Calculated properties

At the PBEsol level, an isolated sheet of Bi3SbTe6 shows an E_form of -0.16 eV/atom.
At the HSEsol level, GaCu2InO4 (P-3m1) shows a computed lowest direct band-gap energy E_dir of 2.946 eV.
At the PBE level, AlB3N2P2 (R3m) shows an average electron effective mass of 0.41 mₑ.
At the PET-OMat-S (machine-learned potential) level, Sn4PdFe6 (R-3m) shows an elastic stiffness c44 of 11.90 GPa.
According to PET-OMat-S+D3(BJ) (machine-learned potential), corundum-type indium oxide has a volume of 13.0 A^3/atom. In experiments on it, the volume is 12.61 Å³/atom (diffraction).
At the GLLB-SC level, NbBiLi2O6 (R-3) (pressure: 4 GPa) shows a computed lowest direct band-gap energy E_dir of 3.253 eV.
According to PBE, Fe6GaSn (P-6m2) (at 5 GPa) has a relative volume change of -2.989 %.
According to r2SCAN, NiCo3RuSi10 (Imm2) has an electronic density of states near the Fermi level (within about 0.4 eV) of 0.334 states/eV per atom.
At the SevenNet-l3i5 (machine-learned potential) level, AgHgAsTe3 (Cc) shows a volume of 33.4 A^3/atom.
According to PBE, PbSnGe2 (Pmm2) (+4.5% shear, axes [010] and [100]) has an electronic density of states near the Fermi level (within about 0.2 eV) of 0.191 states/eV per atom and a mean magnitude of the group velocity on the Fermi surface of 5.644 10⁵ m/s.
At the PBEsol level, GaNi2La2As (Imm2) ((001) plane strained biaxially by +1.5%) shows a maximum distance from Ga to its first-shell neighbors of 2.411 angstrom and an out-of-plane strain ε⊥ for the (001) orientation of -1.697 %.
At the MACE-MPA-0 (machine-learned potential) level, Mo2PtNi (P2/m) shows a lowest zone-center optical phonon frequency (negative if imaginary) of 47.72 1/cm.
At the PET-OMAD-S (machine-learned potential) level, Rh (rhodium) shows a compression modulus of 275 GPa. Experimentally, Rh (Fm-3m) has a bulk modulus of 270.4 GPa (measurement temperature between 1 and 300 K).
At the r2SCAN level, WAu2S4 (P-42m) (uniaxial ε_[110] = +3%, ε⊥ = 0) shows a computed bandgap energy of 0.93 eV.
According to r2SCAN, La3Si2 (P4/mbm) (-2.4% biaxial strain in the (001) plane) has an electronic density of states near the Fermi level (within about 0.2 eV) of 0.986 states/eV per atom, an E(ε) − E(0) of 13.69 meV/atom and a mean in-plane stress (negative in compression) of -3.247 GPa.
At the PBEsol level, Cd5SeTe4 (I4/mmm) shows a cell parameter a of 4.192 angstrom, a unit-cell parameter c of 29.78 angstrom, a ρ of 7.307 g/cm^3, a mean nearest-neighbor separation of 2.902 angstrom, a d_min(Cd–first shell) of 2.798 angstrom and a maximum distance from Cd to its first-shell neighbors of 3.097 angstrom.
According to PBEsol, an isolated sheet of HfSTe has a vacuum work function of 5.22 eV.
At the PBEsol level, an isolated sheet of GaAsSe2Te shows a computed bandgap energy of 0.15 eV.
According to HSE06@PBE, PtSnS4 (P3m1) has a computed bandgap energy of 1.39 eV.
According to PBEsol, Nb3TaAs2P2 (Cm) has an E_form of -0.90 eV/atom.
At the PBEsol level, vacancy-ordered double perovskite cesium tellurium iodide (+2.4% shear, axes [110] and [001]) shows an E(ε) − E(0) of 0.596 meV/atom and a shear stress σs of 0.184 GPa.
According to MACE-MPA-0 (machine-learned potential), Sr2ScTaO6 (C2/c) (+1% biaxial strain in the (001) plane) (remark: without LO-TO splitting) has a highest Γ-point phonon frequency of 780 1/cm.
According to PBEsol, Ta4Ru2N3 (C2/m) (+0.75% biaxial strain in the (001) plane) has a volume of 12.6 A^3/atom.
According to BLYP, La2ScAlO6 (I4/m) has an average electron effective mass of 0.75 mₑ.